Calculated properties

[DFT-PBEsol] CaMgS2O8 (space group R-3): mean electronic relative permittivity = 2.872, long-wavelength refractive index (mean over directions) = 1.695, birefringence (extraordinary less ordinary index) = -0.031, lowest optical phonon at the zone centre (negative if imaginary) = 35.35 cm⁻¹
[optB88-vdW] V3Si5Ge (space group C2): computed band gap = 0.00 eV
[SCAN+rVV10] V6Mo3MnCr2 (space group Cmmm), +2.4% uniaxial strain along [010]: density of states within about 0.4 eV of the Fermi level = 0.749 states/eV per atom
[DD-r2SCANH] Al₂PAsO₈ (space group #65), shear strain of +3.6% between the [001] and [100] directions: computed band gap = 5.72 eV
[DFT-PBEsol] La₅YAu₄Cd₂ (space group #107), lattice parameters set to La₅YAu₄Zn₂ values (remark: without LO-TO splitting): highest zone-center phonon frequency = 148 cm-1
[AM05] β-Ga2O3 (space group C2/m), +2% biaxial strain in the (001) plane, other dimensions held: computed band gap = 2.03 eV; vs observed: unstrained Ga2O3 (beta, monoclinic, C2/m): band gap = 4.6 eV (powder, 300 K, diffuse reflectance)
[DFT (LDA)] In2Ga2P3Sb (space group Cmm2): bulk modulus = 71 GPa
[HSE06+D3(BJ)] Y₂SiBr₂ (space group #166): computed band gap = 0.41 eV
[DFT-PBEsol] SnGe₃Si₈ (space group #156): formation energy = 0.06 eV/atom
[DFT-PBEsol] Na₃Sr₃AsSb₂ (space group #189), at a pressure of 3 GPa (remark: doubtful): mean electronic relative permittivity = 9.312, long-wavelength refractive index (mean over directions) = 3.052
[DFT (r2SCAN)] VB (space group #62): volume = 9.0 Å³/atom; vs observed: VB (Cmcm): volume = 9.16 Å³/atom (295 K, diffraction)
[GW (G0W0@r2SCAN)] SbNO (space group #9): computed band gap = 3.00 eV
[HISS] RbKH₂I₄ (space group #23): computed band gap = 5.08 eV
[PET-OMAD-S (machine-learned potential)] MgLaAgP₂ (space group #156), lattice parameters set to MgLaAuP₂ values: lowest optical phonon at the zone centre (negative if imaginary) = 94.75 cm⁻¹
[MACE-MPA-0 (machine-learned potential)] In₄Al₂P₃Sb₃ (space group #156), uniaxially strained by -0.8% along [112̄0]: lowest optical phonon at the zone centre (negative if imaginary) = 25.64 cm⁻¹
[PET-OMAD-S (machine-learned potential)] Y₃AlN (space group #221), biaxial ε_∥ = +1.6%, (111) plane: energy relative to the unstrained cell = 6.579 meV/atom, mean in-plane stress, positive in tension = 3.058 GPa